## trigonal Hf3MoNb2N6 in P-3m1
r²SCAN results
density of states within about 0.4 eV of the Fermi energy: 0.367 states/eV per atom

## alpha-MgCl2 in R-3m, under 2 GPa
PBE+D3(BJ) results
V/N: 20.5 Å³ per atom
expt.: MgCl2 (R-3m) at ambient pressure: volume 21.88 Å³/atom (diffraction)